PET-OMAD-S (machine-learned potential) predicts that CdBaO₂ (R-3m) has a B0 of 95 GPa.

evGW0@PBEsol predicts that GaCd₂AgSe₄ (I-42m) has a calculated minimum direct band gap of 1.274 eV. In the lab, GaCd2AgSe4 (Pmn21) shows a band gap of 1.7 eV (293 K, optical absorption edge).

GGA-PBEsol gives BeHg₆S₂Se₅ (R3m) a Voigt–Reuss–Hill shear modulus of 14.91 GPa, an E_VRH of 41.06 GPa, a C11 of 73.31 GPa, a C12 of 42.78 GPa, a C13 of 42.87 GPa and a C33 of 99.73 GPa.

GGA-PBEsol gives ScTiCu₄GeAl (P4/mmm) a C33 of 154.1 GPa, a C44 of 80.71 GPa, a Voigt-Reuss-Hill Poisson ratio ν_VRH of 0.340, a polycrystalline longitudinal elastic wave velocity vl of 5.389 km s⁻¹, a vt (polycrystal) of 2.656 km s⁻¹ and a Debye temperature derived from elastic moduli of 370.9 K.